{"compound": "Pd4Pt3Hf", "space_group": "Immm, no. 71", "system": "(010)-oriented surface, 4.0 Å thick", "method": "PBEsol", "work function [eV]": 5.01}
{"compound": "delta-platinum dibismuthide", "method": "PBEsol", "shear modulus (Hill average) [GPa]": 29.59, "Young's modulus (Hill average) [GPa]": 80.13, "Poisson's ratio (Hill average)": 0.354, "longitudinal speed of sound in a polycrystal [km/s]": 3.188, "transverse speed of sound in a polycrystal [km/s]": 1.516, "elastic Debye temperature [K]": 170.6, "experiment": "PtBi2 (cubic beta phase, Pa-3): Debye temperature 199 K (single crystal, calorimetric, relaxation calorimetry)"}